First-principles data

Within BLYP, vulcanite CuTe [Pmmn] is found to have a mean atomic volume of 52.1 Å³ per atom. In experiments on CuTe (Pmmn), the volume is 22.45 Å³/atom (diffraction). Within PBE+D3, rock-salt HfN is found to have a mean atomic volume of 11.5 Å³ per atom. Measurements on HfN (Fm-3m) find a volume of 11.53 Å³/atom (diffraction). Within BLYP, half-Heusler TiCoSn is found to have a mean atomic volume of 18.3 Å³ per atom. Experiment gives it a volume of 18.08 Å³/atom (diffraction). Heusler Ni2NbGa was studied in revPBE, where its mean atomic volume equals 13.6 Å³ per atom. L21 Ni2VGa was studied in PBE, where its mean atomic volume equals 12.2 Å³ per atom. In experiments on it, the volume is 12.23 Å³/atom (diffraction). corundum-type V2O3 was studied in revPBE, where its mean atomic volume equals 10.1 Å³ per atom. When it is measured, the volume is 9.86 Å³/atom (diffraction). Within PBE0, Eu2ZnGe2OS6 [P-42_1m] is found to have a mean atomic volume of 23.0 Å³ per atom. SiB6 [Pm-3m] was studied in PBE0, where its mean atomic volume equals 9.9 Å³ per atom. In the lab, it shows a volume of 10.06 Å³/atom (diffraction). Ba2YInSe5 [Cmc2_1] was studied in PBE+D3, where its mean atomic volume equals 29.2 Å³ per atom. In experiments on Ba2YInSe5 (Cmc21), the volume is 29.37 Å³/atom (153 K, diffraction). KI [Fm-3m] was studied in MS2, where its mean atomic volume equals 44.5 Å³ per atom. Measurements on it find a volume of 43.78 Å³/atom (diffraction). tetragonal MgF2 was studied in PET-OMATPES (a learned potential that was trained on r2SCAN), at its own relaxed structure and not DFT's, where its mean atomic volume equals 10.8 Å³ per atom. In the lab, it shows a volume of 10.87 Å³/atom (diffraction). Cs2CdGe3S8 [P2_12_12_1] was studied in PBE+D3, where its mean atomic volume equals 28.1 Å³ per atom. In the lab, it shows a volume of 28.32 Å³/atom (293 K, diffraction). alpha-W was studied in B3LYP, where its mean atomic volume equals 16.3 Å³ per atom. In the lab, it shows a volume of 15.85 Å³/atom (diffraction). 8H hexagonal perovskite LiBa4Ta3O12 was studied in RPBE, where its mean atomic volume equals 14.7 Å³ per atom. Measurements on it find a volume of 13.91 Å³/atom (diffraction). monoclinic WO2 [P2_1/c] was studied in PBE+D3, where its mean atomic volume equals 11.2 Å³ per atom. Measurements on it find a volume of 11.09 Å³/atom (diffraction). Within rev-vdW-DF2, Ba5Ta4O15 [P-3m1] is found to have a mean atomic volume of 14.4 Å³ per atom. Experiment gives it a volume of 14.29 Å³/atom (298 K, diffraction).